DFT results

tetragonal ordered Na0.8Li0.2Br (space group I4/mmm) by PET-MAD-S 1.6 (machine-learned potential) -> energy of formation -1.88 eV/atom
hexagonal MgO3Zn2 (space group P6_3mc), fixed CdZn2O3 cell by DFT-PBEsol -> bulk modulus 85 GPa
HfZrS4, sheet by DFT-PBEsol -> ionization energy 6.37 eV
tetragonal molybdenum dioxide (MoO2) (space group P4_2/mnm), fixed VO2 cell by TPSS -> density of states within about 0.2 eV of the Fermi level 0.414 states/eV per atom
hexagonal ordered TiSi0.5Ge0.5 (space group P-6m2), (0001) biaxial strain, ε = -1.6% by DFT-r2SCAN -> lowest optical phonon at the zone centre (negative if imaginary) 187.3 cm⁻¹
trigonal FeTe6Zn5 (space group P3m1) by DFT-PBEsol -> volume 28.6 Å³/atom
tetragonal Fe2Ni9Pt (space group P4/mmm) by PET-OMat-S (machine-learned potential) (remark: without LO-TO splitting) -> top optical phonon 277 cm-1
MoPt (space group Pmma) by rSCAN (remark: doubtful: it includes the strain energy of another functional's geometry) -> energy of formation -0.34 eV/atom
Y5InN6 (space group C2/m) by PW91 -> calculated smallest direct gap 1.382 eV
orthorhombic O4TiW (space group Cmmm) by PET-OMat-S (machine-learned potential) (remark: doubtful: it relaxed to a cell whose proportions differ from the given one's by over 8%; without LO-TO splitting) -> top optical phonon 737 cm-1
olivine CdLiO4P, under uniaxial strain of -2.25% in the [100] direction, other dimensions fixed by DFT-PBEsol -> mean electron mass 0.44 m_e
ferrous chloride (FeCl2), nanosheet by DFT-r2SCAN -> net moment 1.33 μB/atom
RbCdGeAs2 (space group P-1), -2.4% uniaxial strain along [100] by DFT-PBE -> lattice constant a 8.316 Å, lattice constant b 8.724 Å, lattice constant c 8.934 Å, density 4.823 g/cm³, mean distance to the nearest neighbour 2.722 Å, shortest distance from Cd to its first shell of neighbours 2.673 Å; vs observed: RbCdGeAs2 (P-1): a = 8.269, b = 8.452, c = 8.735 Å (single crystal, 173 K, single-crystal X-ray diffraction, on the paper's own axes)
cubic ordered Zr0.75Ti0.25O2 (space group P-43m) by DFT-r2SCAN -> energy of formation -3.68 eV/atom
AgGaOSe (space group R3m) by DFT (LDA) -> density 7.664 g/cm³, mean distance to the nearest neighbour 2.344 Å, lattice constant a 3.286 Å, lattice constant c 18.94 Å, mean distance from the Se site to its 6 nearest neighbours 2.626 Å
orthorhombic dicesium trisulfide (Cs2S3) (space group Cmc2_1) by HSE06@PBE -> calculated smallest direct gap 2.443 eV
tetragonal Ge2NbO8Y (space group I-4) by MACE-MPA-0 (machine-learned potential) (remark: without LO-TO splitting) -> top optical phonon 732 cm-1
wurtzite CdTe (space group P63mc), +0.5% uniaxial strain along [1-100] by SevenNet-0 (machine-learned potential) -> energy relative to the unstrained cell 0.076 meV/atom, uniaxial stress, positive in tension 0.137 GPa
trigonal lutetium scandate (LuScO3) (space group P3m1) by DFT-PBEsol -> mean electron mass 0.98 m_e
MoTi2VO8 (space group Cmm2) by DFT-PBEsol -> density of states within about 0.4 eV of the Fermi level 0.404 states/eV per atom, spin polarisation near the Fermi level 61.73 %, largest spin moment on one atom 1.334 μB
rhombohedral Fe4MgNiO8 (space group R3m), (0001)-plane biaxial strain: -2.4%, cell clamped out of plane by LAK (remark: not the ground state) -> net moment 1.57 μB/atom; vs observed: Fe4MgNiO8 (alloy, Fd-3m): saturation moment per atom = 0.2132 μB (nanostructure, 5 K, SQUID saturation magnetization)
trigonal ordered Sn0.25Si0.75 (space group P3), fixed GeSi3 cell by mBJ -> hole mass (harmonic mean over directions) 0.263 m_e
InGaAlP3 (space group Imm2), +3% biaxial strain in the (001) plane by GW (G₀W₀@PBE) -> calculated smallest direct gap 1.945 eV
orthorhombic ordered Ta0.5Nb1.5CN (space group Pmm2), (001) biaxial strain, ε = +0.5% by DFT-r2SCAN -> longest distance from Nb to its first shell of neighbours 2.266 Å, strain normal to the (001) plane -0.273 %
RbCs3BrICl2 (space group P4/mmm) by DFT-PBEsol (remark: doubtful) -> hole mass (harmonic mean over directions) 1.035 m_e
trigonal Pb6S5Se (space group P-3m1) by LAK -> calculated band gap 1.10 eV
Pt3NiAl4 (space group R3), +0.5% biaxial strain in the (0001) plane by EAM (force field) (remark: without LO-TO splitting) -> top optical phonon 317 cm-1
tetragonal AlCu2Ti (space group P4mm) by DFT-r2SCAN -> density of states within about 0.2 eV of the Fermi level 0.580 states/eV per atom, mean Fermi velocity 3.919 10⁵ m/s
TaCo (space group Pm-3m) by DFT-PBEsol (remark: not the ground state) -> density 14.22 g/cm³, mean distance to the nearest neighbour 2.630 Å, lattice constant a 3.037 Å, mean distance from the Ta site to its 8 nearest neighbours 2.630 Å
rhombohedral ordered ScAl0.5Ga0.5O3 (space group R3), (0001) biaxial strain, ε = +1.2% by DFT (LDA) -> hole mass (harmonic mean over directions) 1.000 m_e
tetragonal La2O6PbSn (space group I4/m) by DFT-PBE -> mean electron mass 1.44 m_e
Ni2Al5 (space group I4/mmm), +2.4% uniaxial strain along [110] by r²SCAN+rVV10 -> density of states within about 0.2 eV of the Fermi level 0.301 states/eV per atom